| formula | space group | system | theory | remark | result | measured |
|---|---|---|---|---|---|---|
| Rb2Ag2HfS4 | C222, No. 21 | - | DFT-LDA | - | mean atomic volume 24.9 A^3/atom | - |
| Cu2SiSe3 | Cc, No. 9 | - | r2SCAN meta-GGA | - | isotropic shear modulus μ (Hill approximation) 31.84 GPa; modulus of elasticity (Hill average) 83.22 GPa; ν (Hill average) 0.307; longitudinal sound velocity vl (polycrystalline) 4.668 km/s; isotropic aggregate VS 2.464 km/s | - |
| MoCu5 | P-62m | on the lattice of MoNi5 | r2SCAN meta-GGA | - | DOS within ~0.2 eV of EF 0.406 states/eV per atom | - |
| Zr4TaC5 | I4/m, No. 87 | - | DFT-LDA | - | DOS within ~0.2 eV of EF 0.210 states/eV per atom | - |
| InSb4Te7 | P-3m1, No. 164 | +1.6% (0001) biaxial strain | r²SCAN+D3(BJ) | - | out-of-plane strain ε⊥ for the (0001) orientation -1.934 % | - |
| CuAg3Hg2Si2S8 | P1, No. 1 | pressure: 0.5 GPa | r2SCAN meta-GGA | - | harmonic mean of the directional hole effective masses 0.688 m0 | - |
| LiLu2NbO6 | P21/c, No. 14 | lattice parameters set to LiLa2NbO6 values | HSE06 hybrid DFT | - | computed smallest direct gap 5.209 eV; harmonic mean of the directional hole effective masses 3.446 m0 | - |
| Al2InAs3 | Cmc21, No. 36 | -0.75% uniaxial deformation along [001] | HSE06 hybrid DFT | - | maximum distance from In to its first-shell neighbors 2.639 Å; average lateral strain 0.151 % | - |
| SrCuO2 | Cmcm, No. 63 | -2.4% uniaxial deformation along [001] | rMS-RPBEl | - | DOS within ~0.2 eV of EF 0.170 states/eV per atom | - |
| MgCdSe2 | Amm2 | -0.5% biaxial strain in the (100) plane | DFT-LDA | - | computed smallest direct gap 1.167 eV | - |
| CdO | Pm-3m | at 3 GPa | r2SCAN meta-GGA | - | DOS within ~0.2 eV of EF 0.260 states/eV per atom; mean Fermi speed 1.486 10⁵ m/s | - |
| perovskite-type CeRh3B | - | - | DFT (PBEsol) | - | cell parameter a 4.178 Å; calculated density 10.47 g/cm3; average nearest-neighbor distance ⟨dNN⟩ 2.262 Å | a = 4.18 Å (polycrystal, powder X-ray diffraction) |
| Pb5Sn2Te7 | Immm, No. 71 | ordered Immm structure with 43% unlike-atom pairs | HSE06 hybrid DFT | - | computed smallest direct gap 0.774 eV | - |
| ordered Cs0.5Na0.5BiTi2O6 | Amm2, No. 38 | -0.5% (001) biaxial strain | r2SCAN meta-GGA | - | strain energy per atom 0.403 meV per atom; ⟨σ∥⟩ (tension positive) -0.891 GPa | - |
| Lu8AsPS4 | Amm2, No. 38 | - | MACE-MPA-0 (machine-learned potential) | - | mean atomic volume 21.7 A^3/atom | - |
| Sn2Cd3Te5 | R-3m, No. 166 | - | r2SCAN meta-GGA | - | DOS within ~0.2 eV of EF 0.190 states/eV per atom | - |
| C3H9ClSi | P21/m | at 4 GPa | rVV10 | - | computed E_gap 5.93 eV | - |
| cubic antiperovskite Sr3SiO | Pm-3m | - | DFT-LDA | - | E_form -1.49 eV per atom | - |
| TiNbCo6 | Fm-3m | - | WC | - | DOS within ~0.2 eV of EF 1.150 states/eV per atom | - |
| monoclinic AgCNS | - | -1% (100) biaxial strain | DFT (PBEsol) | doubtful: it relaxed to a cell whose proportions differ from the given one's by over 8% | electron effective mass 0.65 m0 | - |
| ordered VSe1.5Te0.5 | P-6m2, No. 187 | - | r2SCAN meta-GGA | - | magnetic moment per atom 0.34 μ_B/atom | - |
| Ba2Mg6Si2Ge | Cm, No. 8 | - | PET-OMat-S (machine-learned potential) | - | isotropic shear modulus μ (Hill approximation) 29.78 GPa; modulus of elasticity (Hill average) 71.51 GPa; maximum zone-centre phonon frequency ω_max of the modelled cell 302.7 cm-1; relative energy vs. Amm2 ordering 0.058 meV per atom; ν (Hill average) 0.201; longitudinal sound velocity vl (polycrystalline) 5.017 km/s | - |
| CaB2F8 | P-3m1, No. 164 | - | DFT-LDA | - | mean atomic volume 10.5 A^3/atom | CaB2F8 (Pbca): volume = 12.56 Å³/atom (diffraction) |
| MgSb2O6 | P-421m, No. 113 | - | SCAN | doubtful | harmonic mean of the directional hole effective masses 5.838 m0 | - |
| Ti3Mo | Immm | - | r2SCAN meta-GGA | - | mean atomic volume 16.7 A^3/atom | - |
| DyFe3B2 | P6/mmm | - | OFR2 | - | magnetic moment per atom 1.33 μ_B/atom | - |
| NaHSe | Ama2 | - | HSE06+D3(BJ) | doubtful | harmonic mean of the directional hole effective masses 1.048 m0 | - |
| GaNbCN | P-6m2, No. 187 | lattice parameters set to ScNbCN values | vdW-DF3-opt2 | - | DOS within ~0.2 eV of EF 0.568 states/eV per atom | - |
| BeCdPb2As4 | I-4, No. 82 | -3.6% uniaxial deformation along [110] | PET-OMAD-S (machine-learned potential) | - | mean atomic volume 25.6 A^3/atom | - |
| RbAg2AuS2 | C2/c, No. 15 | - | r2SCAN meta-GGA | - | harmonic mean of the directional hole effective masses 0.547 m0 | - |
| KAgHgS2 | C2/m, No. 12 | - | DFT (PBEsol) | doubtful | harmonic mean of the directional hole effective masses 0.209 m0 | - |
| BaAl2Fe2O7 | P63/m, No. 176 | pressure: 4.5 GPa | HSE06 hybrid DFT | - | mean atomic volume 12.2 A^3/atom | - |